LiFeAs (P4/nmm): theory against experiment

Lattice constant c
- calculated, DFT-PBE: 6.132 Å
- calculated, DFT-PBEsol: 6.063 Å
- measured: 6.364 Å (tetragonal, 215 K)
- measured: 6.364 Å
- measured: 6.355 Å (tetragonal 111-type, synchrotron x-ray powder diffraction)
- measured: 6.351 Å (tetragonal, powder X-ray diffraction)

Highest zone-center phonon (calculated without LO-TO splitting)
- calculated, DFT-r2SCAN: 331 cm⁻¹
- measured: 328 cm⁻¹ (tetragonal 111-type, single crystal, 300 K, polarised Raman scattering)

Plasma energy
- calculated, DFT-r2SCAN: 0.78 eV
- measured: 1.02 eV (single crystal, in the basal plane, reflectivity)

Bulk modulus
- calculated, DFT-r2SCAN: 51 GPa
- calculated, DFT-PBEsol: 70 GPa
- measured: 57.3 GPa (powder, X-ray diffraction in a helium-loaded diamond anvil cell)

Debye temperature
- calculated, DFT-r2SCAN: 358 K
- measured: 310 K (single crystal, calorimetric, T^3 term of normal-state heat capacity in 9 T)

Volume
- calculated, MACE-MPA-0 (machine-learned potential): 14.35 Å³/atom
- calculated, DFT-r2SCAN: 15.74 Å³/atom
- calculated, r²SCAN+rVV10: 15.47 Å³/atom
- calculated, DFT-PBEsol: 14.1 Å³/atom
- calculated, DFT-PBE: 14.62 Å³/atom
- calculated, SevenNet-l3i5 (machine-learned potential): 15.11 Å³/atom
- calculated, PET-OMat-S (machine-learned potential): 14.48 Å³/atom
- measured: 14.94 Å³/atom (100 K, diffraction)

Lattice constant a
- calculated, DFT-PBE: 3.781 Å
- calculated, DFT-PBEsol: 3.733 Å
- measured: 3.777 Å (tetragonal 111-type, synchrotron x-ray powder diffraction)